How well do first-principles methods describe Li12Mg3Si4 (I-43d)?

Volume
- calculated, r2SCAN meta-GGA: 16 Å³/atom
- experiment: 16.06 Å³/atom (diffraction)